Crystal & Symmetry & System & experiment & Method & Remark & Result \\
\hline
Co$_3$Cu & P$\bar{6}$m2 & Al substituting for Co (Al$_{\mathrm{Co}}$) (site 2 of 4), dopant: Al, 16.7% & - & PBEsol+DMFT & - & largest paramagnetic-state d-shell local moment at long times 1.017 μB; largest instantaneous d-shell moment m$_{inst}$ 1.644 μB \\
RhTe6Cl3 & R-3c & neutral Te interstitial, 40-atom cell & - & RS-DDH & - & theoretical largest energy gap near the Fermi level 1.535 eV; theoretical gap between the highest occupied and lowest unoccupied levels 1.535 eV \\
CrRuIr$_6$ & P4/mmm & Ni substituting for Ru (Ni$_{\mathrm{Ru}}$), 1 in every 4 substituted & - & PBEsol & doubtful & energy of substitution -0.09 eV \\
W2P3 & C2/m & - & - & r2SCAN & - & formation energy per atom -0.40 eV per atom \\
Ca$_2$YAg(110) surface & P4mm & t$_{film}$ = 7.7 Å & - & r²SCAN+SOC & doubtful & DOS within ~0.2 eV of E$_F$ 1.078 states/eV per atom \\
Pd$_2$Al & Pnma & Mn substituting for Al (Mn$_{\mathrm{Al}}$), 1 in every 8 substituted & - & PBEsol & - & unit cell dimension a 5.370 angstrom; cell parameter along the b axis 4.065 angstrom; unit cell dimension c 7.781 angstrom; average distance from the dopant site to its 10 nearest neighbors 2.667 angstrom; relative variation of the volume per atom 0.174 % \\
TaSn$_2$S$_3$Se$_3$ & P3m1 & neutral antisite S on the Se sublattice (S$_{\mathrm{Se}}$) (site 1 of 3), 36-atom supercell & - & HSE06+D3(BJ) & - & DOS within ~0.4 eV of E$_F$ 0.192 states/eV per atom \\
ZrNbIr$_{10}$ & C2/m & - & - & HSE06 & - & v$_t$ (polycrystal) 3.225 km s⁻¹; θ$_D$ from elastic constants 435.2 K \\
Mg$_3$RhCu$_2$In$_3$(10$\bar{1}$0) surface & P$\bar{6}$2m & t$_{film}$ = 6.6 Å & - & SOGGA & - & DOS within ~0.2 eV of E$_F$ 0.431 states/eV per atom \\
Ti$_5$TaAl$_2$C$_4$ & P$\bar{3}$m1 & neutral Ti vacancy (V$_{\mathrm{Ti}}$) (site 3 of 3), 48-atom cell, chemical potentials of the pure elements & - & r²SCAN+SOC & doubtful: it includes the strain energy of another functional's geometry & E$_f$ 7.68 eV \\
ZrNbMoIr & F-43m & Sn substituting for Nb, 25% Sn & - & r²SCAN+SOC & - & DOS within ~0.4 eV of E$_F$ 0.406 states/eV per atom \\
ZnV$_2$O$_6$(110) surface & Amm2 & t$_{film}$ = 7.4 Å & bulk ZnV2O6 (C2/m): band gap = 2.09 eV (powder, diffuse reflectance) & HSE06 & - & theoretical VBM–CBM gap 3.65 eV \\
NbW$_2$ & P$\bar{3}$m1 & - & - & r2SCAN & - & unit cell dimension a 4.540 angstrom; unit cell dimension c 2.772 angstrom; volumetric mass density 15.46 g/cm3; average nearest-neighbor distance 2.772 angstrom; closest atom–atom distance 2.772 angstrom \\
WMoSSe$_3$ & R3m & Cl substituting for S (Cl$_{\mathrm{S}}$), 1 in every 4 substituted & - & rVV10 & - & theoretical largest energy gap near the Fermi level 0.496 eV; theoretical gap between the highest occupied and lowest unoccupied levels 0.000 eV \\
CaBiO$_3$ & R$\bar{3}$ & - & - & r2SCAN & - & compression modulus 115 GPa \\
Sc$_4$BiSb$_2$ & I$\bar{4}$2d & neutral Bi vacancy (V$_{\mathrm{Bi}}$), 28-atom cell, chemical potentials of the pure elements & - & HSE06 & doubtful: it includes the strain energy of another functional's geometry & E$_f$ 3.30 eV \\
MgYAu$_4$Al$_2$ & R$\bar{3}$m & - & - & SCAN+rVV10 & - & DOS within ~0.4 eV of E$_F$ 0.359 states/eV per atom \\
Ba$_2$Sr$_3$InGa$_5$ & P$\bar{6}$m2 & Sc substituting for Sr (Sc$_{\mathrm{Sr}}$) (14-fold site), 1 in every 12 substituted & - & PBEsol & - & energy of substitution 0.52 eV \\
Rb$_2$TeO$_2$F$_4$ & - & (110) film, approximately 10 Å in thickness, {10-10}-oriented with respect to the parent hexagonal axes & - & r2SCAN & - & ionization potential (IP) 5.98 eV \\
Zr$_2$AgAl$_2$(100) surface & P4/mbm & t$_{film}$ = 6.6 Å & - & r²SCAN+SOC & doubtful: it includes the strain energy of another functional's geometry & surface energy 1.90 J/m^2 \\
L12 TiPd3 & Pm-3m & Co substituting for Pd, 1 in 24 & - & r2SCAN & doubtful & DOS within ~0.4 eV of E$_F$ 0.302 states/eV per atom \\
BaNi$_2$Ga$_2$(100) surface & I4/mmm & t$_{film}$ = 10.4 Å & - & r2SCAN & - & DOS within ~0.2 eV of E$_F$ 0.653 states/eV per atom \\
CoAg & R$\bar{3}$m & - & - & r2SCAN & - & DOS within ~0.4 eV of E$_F$ 0.599 states/eV per atom; spin polarization P close to the Fermi level -56.76 %; maximum local spin moment 2.014 μB \\
Ti3MoRh2 & P-3m1 & (10-10) surface, 11.3 Å film & - & r2SCAN & - & surface energy 2.69 J/m^2 \\
Mg2Zn3S3Te2 & R3m & (11-20) surface, 6.1 Å film & - & HSE06 & - & theoretical smallest valence-to-conduction band gap at the same k-point 3.144 eV \\
CrZn$_4$(110) surface & I4/m & t$_{film}$ = 12.6 Å & - & PBEsol+DMFT & - & largest paramagnetic-state d-shell local moment at long times 3.622 μB; largest instantaneous d-shell moment m$_{inst}$ 3.791 μB \\
In$_3$PAs$_2$(100) surface & Imm2 & t$_{film}$ = 6.4 Å & bulk In3PAs2 (alloy, F-43m): band gap = 0.7 eV (0 K, transmission edge and photoluminescence) & HSE06 & - & theoretical smallest valence-to-conduction band gap at the same k-point 1.549 eV \\
β-LiFePO$_4$ & - & neutral Fe vacancy (V$_{\mathrm{Fe}}$), 28-atom cell, chemical potentials of the pure elements & - & HSE06 & doubtful: it includes the strain energy of another functional's geometry & E$_f$ 3.26 eV \\
Sc$_4$In$_3$N$_7$ & Imm2 & As substituting for N (As$_{\mathrm{N}}$) (site 3 of 7), 1 in every 14 substituted & - & MS-PBEl & doubtful: it includes the strain energy of another functional's geometry & energy of substitution 3.15 eV \\
PbSnS2 & C2/m & (010) surface, 4.1 Å film & - & HSE06 & - & ionization potential (IP) 5.22 eV \\
YZnFeO$_6$ & P312 & - & - & r2SCAN & - & volume per atom 11.5 Å3/atom \\
VMo$_2$ & Cmcm & neutral antisite Mo on the vanadium sublattice (Mo$_{\mathrm{V}}$), 36-atom supercell & - & HISS & - & DOS within ~0.4 eV of E$_F$ 0.443 states/eV per atom \\